Calculations on BaSr2Bi2 in P-3m1 with r2SCAN+rVV10 yield a magnetic moment of 0.0 μB per atom.

Calculations on Na2Cu4Hg2S5 in Fmm2 with r²SCAN yield a magnetic moment of 0.0 μB per atom.

With r²SCAN, we obtain for CuScP2Se6 in P-31c a density of 4.38 g/cm3, an energy relative to competing phases of -10 meV atom⁻¹ and a cohesion energy of 3.59 eV atom⁻¹.

Calculations on V7Ga in Im-3m with GGA-PBE yield an atomic volume of 14 Å3/atom.

Calculations on Li2Ge(CN2)2 in P-3m1 with HSE yield a calculated direct gap Eg^dir of 3.51 eV.

Calculations on Mn6Fe3Ga in I41md with r²SCAN yield a formation energy of 0.0 eV atom⁻¹.

With r²SCAN, we obtain for CuAu3S2 in C2/c an atomic volume of 22 Å3/atom.

Calculations on cubic TlCaF3 with DD-r2SCANH with spin-orbit coupling yield an offset of the lowest direct gap above the band gap computed with DD-r²SCANH of 0.00 eV.

With GGA-PBE, we obtain for cesium hexafluorosilicate (Cs2SiF6) in Fm-3m a density of 3.60 g/cm3, an energy relative to competing phases of -82 meV atom⁻¹ and a cohesion energy of 4.60 eV atom⁻¹.

With r²SCAN, we obtain for ScMo2Fe6Ga4 in Immm a density of 7.78 g/cm3, a cohesion energy of 4.34 eV atom⁻¹ and a DOS at EF of 0.602 per eV per atom.

With r2SCAN+U, we obtain for La2MnAlO6 in C2/m an atomic volume of 12 Å3/atom.

With GGA-PBE, we obtain for SrPtGe in Pnma an atomic volume of 22 Å3/atom.

Calculations on Li5CuO3 in P2/m with r2SCANh yield a calculated direct gap Eg^dir of 2.75 eV, a density of 2.98 g/cm3 and an energy relative to competing phases of 96 meV atom⁻¹.

Calculations on MgCrV2O6 in R3 with r2SCAN+rVV10 yield a magnetic moment of 0.0 μB per atom.

With r2SCAN+rVV10, we obtain for PtSbAs in Pmn21 a calculated band gap of 0.0 eV.

Calculations on NH4PCl4 in P-1 with r2SCAN+D4 yield a density of 1.88 g/cm3.

Calculations on RbAgO2 in Pmmm with r²SCAN yield a formation energy of -0.7 eV atom⁻¹.

With HSE, we obtain for Cs2KP in P63/mmc a calculated direct gap Eg^dir of 1.02 eV.

With r²SCAN, we obtain for tau-boride Hf3Ni20B6 a formation energy of -0.4 eV atom⁻¹.

Calculations on La4Mg2PdGe3 in Immm with r²SCAN yield a density of 5.92 g/cm3, an energy relative to competing phases of 54 meV atom⁻¹, a cohesion energy of 4.27 eV atom⁻¹ and a DOS at EF of 0.68 per eV per atom.

With HSE, we obtain for NbIBr3 in C2/m a calculated band gap of 0.5 eV.

With GGA-PBE, we obtain for Co2Th3Te4 in I-42d an atomic volume of 24 Å3/atom.

With HSE06 with spin-orbit coupling, we obtain for Bi2IBr in C2/m a calculated band gap of 0.0 eV. As measured, BiBr0.5I0.5 (alloy, C2/m) has a band gap of 0.1 eV (77 K, laser ARPES on cleaved).

With r2SCAN+rVV10, we obtain for RbAgS in P63/mmc a calculated band gap of 0.8 eV.

With r²SCAN, we obtain for Mg2MnPt3 in P4/mmm a rigidity modulus of 71 GPa and a Young's modulus of 184 GPa.

Calculations on Ni3Al3Si4 in Im-3m with r²SCAN yield a density of 4.61 g/cm3, an energy relative to competing phases of 134 meV atom⁻¹, a cohesion energy of 4.68 eV atom⁻¹ and a DOS at EF of 0.15 per eV per atom.

With r²SCAN, we obtain for Y4CO2Se2 in R-3m an ε_elec from r2SCAN of 7.85.

Calculations on RaRhO3 in P63/mmc with r²SCAN (remark: the magnetic order is undecided) yield a magnetic moment of 0.1 μB per atom.

With HSE, we obtain for Li3TeF in Pm-3m a calculated band gap of 3.6 eV.

With r2SCAN+U fit to orders, mean field, we obtain for NiMn(CO3)2 in R-3 (transition: Curie) a Curie temperature TC in the mean-field approximation (energy-mapping method) of 41 K.

With the learned potential PET-MAD, at its own relaxed structure and not DFT's, we obtain for Re5Ir in R-3 a volume after relaxation with a machine learning potential of 14.59 Å3/atom, an E_f (MLIP energies, MLIP-relaxed geometries) of -0.051 eV atom⁻¹ and an energy relative to competing phases from a machine-learning potential at its own optimized geometries of 82 meV atom⁻¹.

Calculations on C14 MoBe2 in P63/mmc with r²SCAN yield an incompressibility of 206 GPa.